Computed values

Ba2SrP2O8 [R-3m] by PET-MAD-S 1.6 (machine-learned potential) => V/N 14.1 Å³/atom
SrCu2O3 [Cmmm], (010) biaxial strain, ε = -2.4% by PET-MAD-S 1.6 (machine-learned potential) => V/N 12.7 Å³/atom
LiBeAs [P6_3/mmc] by r²SCAN+D3(BJ) => V/N 15.2 Å³/atom [experiment: LiBeAs (P4/nmm): volume 14.57 Å³/atom (diffraction)]
ordered CuIn0.5Al0.5O2 [C2/m], uniaxial strain ε = +1% along [100] by SevenNet-0+D3(BJ) (machine-learned potential) => V/N 12.0 Å³/atom
NbTaN2 [Pmm2] by LAK => V/N 11.2 Å³/atom
CaMg [Pm-3m] by MEAM (force field) => V/N 30.4 Å³/atom
Cu2MgSnSe4 [I-42m] by PBEsol => V/N 23.6 Å³/atom
Cd5S3Se2 [R3m], +1.5% uniaxial strain along [0001] by PBE+D4 => V/N 26.9 Å³/atom
Mo3Nb3Al2C4 [P-3m1] by LAK => V/N 13.3 Å³/atom
cuprite red copper oxide by PBEsol => V/N 12.6 Å³/atom [experiment: volume 12.97 Å³/atom (diffraction)]
Pb3SnRu2O9 [P4/mmm] by PBEsol => V/N 12.7 Å³/atom
Ba2HfPbO6 [P4/mmm], -0.75% biaxial strain in the (001) plane by PBEsol => V/N 14.7 Å³/atom